DFT results

With PET-OMAD-S (machine-learned potential), we obtain for W2MoO9 (P4/mmm) (at a pressure of 2.5 GPa) a volume of 13.6 Å^3/atom. Calculations on AgY2Zn8In (Pmmm) with GGA-PBE yield a volume of 18.6 Å^3/atom. With GGA-PBEsol, we obtain for Sn5GeSi10 (P2) ((100) plane strained biaxially by -1%) a volume of 24.0 Å^3/atom. With PET-MAD-S 1.6+D3(BJ) (machine-learned potential), we obtain for NaLaZr2O6 (I-42m) ((001) plane strained biaxially by -2%) a volume of 13.0 Å^3/atom. Calculations on SiGe (Pmma) ((010) plane strained biaxially by +3%) with MACE-MPA-0 (machine-learned potential) yield a volume of 22.6 Å^3/atom. Calculations on CdSnAs2 (R3m) with GGA-PBEsol yield a volume of 28.2 Å^3/atom. Calculations on tetragonal WO3 (P4/ncc) with r²SCAN yield a volume of 13.6 Å^3/atom. As measured, it has a volume of 13.74 Å³/atom (diffraction). With PET-MAD-S 1.6 (machine-learned potential), we obtain for Si2CGe (P-4m2) (-2% [100] uniaxial strain) a volume of 14.8 Å^3/atom. With PET-OMat-S (machine-learned potential), we obtain for TiVO4 (Pnc2) a volume of 10.4 Å^3/atom. With SevenNet-l3i5 (machine-learned potential), we obtain for rock-salt LaP (Fm-3m) a volume of 27.6 Å^3/atom. Measurements on it find a volume of 27.34 Å³/atom (diffraction). With PET-MAD-S 1.6 (machine-learned potential), we obtain for rutile GeO2 (P42/mnm) (at 4.5 GPa) a volume of 9.1 Å^3/atom. As measured, GeO2 (P42/mnm) at ambient pressure has a volume of 9.21 Å³/atom (diffraction). Calculations on PbCdSSe (R3m) with PET-OMat-S (machine-learned potential) yield a volume of 29.8 Å^3/atom.